PET-OMat-S (machine-learned potential) run on ordered CdScIn0.5Ga0.5O4 (C2/m), ε_biax = -1% in the (010) plane finished: cell volume per atom = 13.2 Å3/atom
PET-MAD-S 1.6 (machine-learned potential) run on alpha-ZrPt finished: cell volume per atom = 19.2 Å3/atom; vs expt.: ZrPt (Pm-3m): volume = 18.13 Å³/atom (diffraction)
LAK run on niobium vanadium nitride Nb3V2N5 (Amm2), ε_biax = +2% in the (100) plane finished: electronic density of states near the Fermi level (within about 0.2 eV) = 0.103 states/eV per atom
GGA-PBEsol run on TeMoO6 (P4/mbm), at 5 GPa (remark: doubtful) finished: m_e* = 0.16 m_e
DFT-LDA run on TaCo2Al (P4/mmm) finished: electronic density of states near the Fermi level (within about 0.2 eV) = 0.749 states/eV per atom, mean magnitude of the group velocity on the Fermi surface = 3.629 10⁵ m/s
r²SCAN run on YAgOTe (R3m) finished: mean magnitude of the group velocity on the Fermi surface = 2.675 10⁵ m/s
DFT-LDA run on barium magnesium phosphide BaMg2P2 (P-3m1), ε_biax = +0.75% in the (0001) plane finished: m_h* (harmonic average over directions) = 0.329 m_e
GGA-PBE run on SrCa2F6 (I4/mmm), -1% biaxial strain in the (001) plane finished: calculated direct band gap = 7.103 eV
DFT-LDA run on potassium hafnium tungsten fluoride K2HfWF12 (Cmmm) finished: cell volume per atom = 15.7 Å3/atom
SevenNet-0+D3(BJ) (machine-learned potential) run on ordered GaP0.2As0.8 (R3m) finished: Debye temperature from elastic constants = 273.5 K
DFT-LDA run on CrFeCoZn (F-43m) (remark: doubtful: the cells may be in different spin or electronic states, so their differences needn't come from the stated change) finished: cell volume per atom = 11.0 Å3/atom
GGA-PBEsol run on LiAg2Cd intermetallic (Fm-3m), in the MgAg2Cd lattice finished: nearest-neighbor distance averaged over all atoms = 2.853 Å, mean distance d_avg of the 8 nearest atoms from the Li site = 2.853 Å
r²SCAN+D3(BJ) run on titanium disulfide (P6_3mc) finished: mass density = 3.201 g cm⁻³, nearest-neighbor distance averaged over all atoms = 2.415 Å, lattice parameter a = 3.404 Å, unit-cell edge length c = 11.58 Å, mean distance d_avg of the 6 nearest atoms from the Ti site = 2.416 Å; vs expt.: TiS2 (hexagonal, P-3m1): density = 3.22 g/cm³
r²SCAN+D4 run on calcium magnesium nitride (P-3m1) finished: m_h* (harmonic average over directions) = 0.588 m_e, Voigt–Reuss–Hill shear modulus = 83.87 GPa, Young's modulus E in the Hill approximation = 201.5 GPa, elastic stiffness c11 = 235.8 GPa, elastic stiffness c12 = 66.01 GPa
SevenNet-0 (machine-learned potential) run on Pb2OF5 (C2/m) finished: bulk modulus B_0 = 36 GPa
DFT-LDA run on LaNi2Ge2 (I4/mmm), -1% uniaxial strain along [001] finished: electronic density of states near the Fermi level (within about 0.2 eV) = 0.754 states/eV per atom
DFT-LDA run on PbCdSSe (Amm2) finished: electronic density of states near the Fermi level (within about 0.2 eV) = 0.149 states/eV per atom
GGA-PBEsol run on titanium molybdenum nitride TiMoN2 (R-3m) finished: cell volume per atom = 9.6 Å3/atom
EAM (force field) run on W7Ta intermetallic (P-4m2) finished: elastic stiffness c44 = 99.90 GPa, Poisson's ratio from the Hill-averaged bulk and shear moduli = 0.292, v_L (polycrystal) = 4.847 km/s, polycrystalline transverse sound velocity = 2.628 km/s, Debye temperature from elastic constants = 340.9 K
r²SCAN run on ordered ZrGe0.5Si1.5 (C2) finished: cell volume per atom = 17.0 Å3/atom
GGA-PBE run on In2B5P7 (R3m) finished: cell volume per atom = 15.5 Å3/atom
GW (G0W0 from LDA) run on zinc-blende ZnS (F-43m), +3% shear strain between [110] and [001] finished: calculated bandgap energy = 3.30 eV; vs expt.: unstrained ZnS (sphalerite, F-43m): band gap = 3.6 eV (at Γ)
GGA-PBEsol run on ferroelectric lithium tantalate, relaxed from R3c (remark: doubtful: it includes the strain energy of another functional's geometry) finished: energy difference ΔE with respect to the C2/c phase = -56.26 meV/atom
GW (G0W0 from PBE) run on Si2N2O (Cmc21) finished: calculated bandgap energy = 6.96 eV